Computed values

Calculations on H4FeO2Cl2 (C2/m) (+1.5% isotropic strain within the (010) plane) with r²SCAN yield a magnetic moment per atom of 0.44 μ_B/atom. As measured, unstrained H4FeO2Cl2 (C2/m) has a saturation moment per atom of 0.4722 μB (in a saturating field, 4 K, static-field magnetization).
With LDA, we obtain for antiperovskite Na3OI (-2.4% isotropic strain within the (001) plane) a calculated minimum vertical band gap of 2.394 eV.
Calculations on L12 yttrium trialuminide with PBEsol yield a mean density of states in a window of roughly ±0.2 eV centred on EF of 0.317 states/eV per atom, a Voigt–Reuss–Hill shear modulus of 65.51 GPa, a modulus of elasticity (Hill average) of 155.0 GPa, a single-crystal elastic constant C11 of 165.1 GPa, a single-crystal elastic constant C12 of 39.74 GPa and a single-crystal elastic constant C44 of 67.49 GPa.
With r²SCAN, we obtain for hunchunite (Au2Pb) (-1.6% isotropic strain within the (001) plane) a minimum optical phonon frequency ω_min at the Γ point (imaginary modes negative) of -27.52 cm-1.